DFT results

strontium titanium tin oxide (SrTi2SnO6) (P4/mmm); PBEsol; theoretical density 5.589 g/cm^3; mean NN distance 2.107 angstrom; cell parameter a 3.895 angstrom; unit-cell parameter c 7.797 angstrom; mean bond length between the Sr site and its 12 nearest neighbours 2.742 angstrom
ordered Zr0.75Hf0.25Se2 (R-3m); PBEsol; theoretical density 7.093 g/cm^3; mean NN distance 2.668 angstrom; cell parameter a 4.959 angstrom; unit-cell parameter c 35.74 angstrom; mean bond length between the Se site and its 4 nearest neighbours 2.827 angstrom
B2 RuV (Pm-3m); PBE; theoretical density 9.319 g/cm^3; mean NN distance 2.601 angstrom; cell parameter a 3.003 angstrom; mean bond length between the V site and its 8 nearest neighbours 2.601 angstrom [lab value: a = 3 Å (diffraction)]
intermetallic MnZn3 (Pm-3m); LDA; theoretical density 8.540 g/cm^3; mean NN distance 2.584 angstrom; cell parameter a 3.655 angstrom; mean bond length between the Zn site and its 12 nearest neighbours 2.584 angstrom [lab value: a = 3.85 Å (L1_2, alpha, stable below 320 C)]
ordered PbSe0.5Te0.5 (R-3m); PBE; theoretical density 7.946 g/cm^3; mean NN distance 3.157 angstrom; cell parameter a 4.510 angstrom; unit-cell parameter c 22.11 angstrom; mean bond length between the Pb site and its 6 nearest neighbours 3.191 angstrom
AgLi2Sb (Fm-3m); r2SCAN; theoretical density 5.715 g/cm^3; mean NN distance 2.843 angstrom; cell parameter a 6.566 angstrom; mean bond length between the Ag site and its 8 nearest neighbours 2.843 angstrom
aluminum gallium nitride (AlGa2N3) (P3m1); PBE; theoretical density 5.067 g/cm^3; mean NN distance 1.936 angstrom; cell parameter a 3.188 angstrom; unit-cell parameter c 15.52 angstrom; mean bond length between the Al site and its 4 nearest neighbours 1.924 angstrom
rock-salt scandium mononitride (Fm-3m), +2% [001] uniaxial strain; PBE; theoretical density 4.231 g/cm^3; mean NN distance 2.244 angstrom; shortest Sc–X distance (X in the first shell) 2.244 angstrom; distance from scandium to the furthest atom in its first coordination sphere 2.298 angstrom; average lateral strain -0.402 % [lab value: unstrained ScN (Fm-3m): density 4.2 g/cm³]